{"compound": "rhombohedral boron nitride", "system": "Si(N) center, substitution level 1/32", "method": "SCAN+rVV10", "cell spin magnetic moment [Bohr magnetons]": 1, "maximum site-projected spin moment [Bohr magnetons]": 0.262}
{"compound": "InSiS3", "space_group": "P-31m, trigonal", "method": "rev-vdW-DF2", "bulk modulus B0 [GPa]": 35}
{"compound": "MnInSn", "space_group": "P4/mbm", "method": "MACE-MPA-0 (machine-learned potential)", "volume per atom [Å³/atom]": 20}
{"compound": "CuAu3", "space_group": "Cmmm, orthorhombic", "method": "EAM (force field)", "volume per atom [Å³/atom]": 16, "expt.": "CuAu3 (Pm-3m): volume 15.76 Å³/atom (diffraction)"}